{"compound": "C16H6Cl2N4", "space_group": "P21/c", "system": "at p = 4 GPa", "method": "mBEEF", "calculated minimum vertical band gap [eV]": 1.611}
{"compound": "CoB", "space_group": "Pnma", "system": "+3% shear strain between [100] and [010]", "method": "optB88-vdW", "remark": "doubtful: the average over energy may be far from the value at the Fermi level itself, and can even change the other way", "D(E) averaged from about 0.2 eV below to about 0.2 eV above E_F [states/eV per atom]": 0.201}
{"compound": "Pd4Te3SeI8", "space_group": "Cm", "method": "r2SCAN+D3(BJ)", "formation energy [eV/atom]": -0.4}
{"compound": "GdAu2Mg", "space_group": "Fm-3m", "method": "DFT (r2SCAN)", "K_0 [GPa]": 89}
{"compound": "PbZrN2", "space_group": "R-3m", "method": "DFT-PBEsol", "c33 [GPa]": 319.1, "c44 [GPa]": 77.60, "Poisson's ratio (Voigt–Reuss–Hill average)": 0.246, "longitudinal wave speed c_L in a polycrystal [km/s]": 5.571, "v_t (polycrystal) [km/s]": 3.234, "Debye temperature from elastic wave velocities [K]": 438.2}
{"compound": "MgIr2Si2", "space_group": "Pmmn", "method": "DFT-PBEsol", "average volume per atom [Å3/atom]": 15}
{"compound": "PdSe2", "space_group": "Pa-3", "system": "+3.6% shear strain between [110] and [001]", "method": "r2SCAN+SOC", "strain-induced change in total energy [meV per atom]": 2.395, "shear stress σ_s [GPa]": 1.012}
{"compound": "AsSe2", "space_group": "R-3m", "method": "r2SCAN+D4", "D(E) averaged from about 0.2 eV below to about 0.2 eV above E_F [states/eV per atom]": 0.511}
{"compound": "dicobalt boride", "space_group": "I4/mcm", "system": "at p = 2.5 GPa", "method": "DFT (r2SCAN)", "D(E) averaged from about 0.2 eV below to about 0.2 eV above E_F [states/eV per atom]": 0.483, "DOS spin polarization near E_F [%]": -51.25, "maximum local spin moment [Bohr magnetons]": 1.428, "experiment": "Co2B (I4/mcm) at ambient pressure: ordered moment = 0.764 μB (for Co, saturation magnetization)"}
{"compound": "TlCrF6", "space_group": "R-3", "system": "(0001) in-plane biaxial strain of +1.5%", "method": "LDA+U", "maximum local spin moment [Bohr magnetons]": 2.783}
{"compound": "YGe2", "space_group": "P6/mmm", "method": "optPBE-vdW", "formation energy [eV/atom]": -0.5}
{"compound": "Cs4ZnCdSb2H2", "space_group": "Pm", "method": "hybrid DFT (HSE06)", "unit cell dimension a [Å]": 7.901, "b-axis lattice constant [Å]": 4.681, "c-axis length [Å]": 10.94, "density [g/cm^3]": 4.163, "average nearest-neighbor distance ⟨d_NN⟩ [Å]": 2.597, "lattice parameter β (conventional cell) [deg]": 109.8}
{"compound": "C12H12S4", "space_group": "P21/c", "system": "at p = 1 GPa", "method": "DFT (LDA)", "hole eff. mass (directional harmonic avg.) [m_e]": 0.675}
{"compound": "Au2Ni2TeO6", "space_group": "C2/m", "system": "constrained to the Ag2Ni2TeO6 lattice", "method": "DFT (r2SCAN)", "D(E) averaged from about 0.4 eV below to about 0.4 eV above E_F [states/eV per atom]": 0.218, "DOS spin polarization near E_F [%]": 37.38, "maximum local spin moment [Bohr magnetons]": 1.593}
{"compound": "BaMgIn3", "space_group": "I-4m2", "system": "ε_[100] = -0.75%, uniaxial", "method": "DFT (r2SCAN)", "D(E) averaged from about 0.2 eV below to about 0.2 eV above E_F [states/eV per atom]": 0.304}
{"compound": "Cu2Al3", "space_group": "I4/mmm", "method": "rev-vdW-DF2", "D(E) averaged from about 0.2 eV below to about 0.2 eV above E_F [states/eV per atom]": 0.342}
{"compound": "carbon dioxide-III", "space_group": "Cmce", "system": "at p = 4 GPa", "method": "r2SCAN+D3(BJ)", "average volume per atom [Å3/atom]": 11, "experiment": "CO2 (Pa-3) at ambient pressure: volume = 14.82 Å³/atom (150 K, diffraction)"}
{"compound": "Pd4CoNiIn6", "space_group": "I4/mmm", "method": "SevenNet-0 (machine-learned potential)", "c44 [GPa]": 25.54, "Poisson's ratio (Voigt–Reuss–Hill average)": 0.441, "longitudinal wave speed c_L in a polycrystal [km/s]": 3.803, "v_t (polycrystal) [km/s]": 1.234, "Debye temperature from elastic wave velocities [K]": 162.4}
{"compound": "Gd2Ni8AlGe", "space_group": "Immm", "method": "hybrid DFT (HSE06)", "D(E) averaged from about 0.4 eV below to about 0.4 eV above E_F [states/eV per atom]": 0.394, "DOS spin polarization near E_F [%]": 6.54, "maximum local spin moment [Bohr magnetons]": 7.152}
{"compound": "MgCu2SiSSe3", "space_group": "P1", "system": "ordered, space group P1, 50% unlike pairs", "method": "HSEsol", "remark": "doubtful: it includes the strain energy of another functional's geometry", "total energy minus that of the Cm configuration in which 67% of pairs are unlike [meV per atom]": 17.92}
{"compound": "Hf4TeSe3", "space_group": "C2", "system": "(010) in-plane biaxial strain of -0.8%", "method": "DFT-PBEsol", "average volume per atom [Å3/atom]": 20}
{"compound": "Nb7C2N5", "space_group": "Immm", "system": "(010) in-plane biaxial strain of -1%", "method": "DFT (r2SCAN)", "average volume per atom [Å3/atom]": 11}
{"compound": "sodium hexafluorotitanate", "space_group": "P-31m", "system": "constrained to the Ag2TiF6 lattice", "method": "hybrid DFT (HSE06)", "calculated VBM–CBM gap [eV]": 7.0}
{"compound": "MgCdZn4P4", "space_group": "C2/m", "method": "hybrid DFT (HSE06)", "calculated VBM–CBM gap [eV]": 0.6}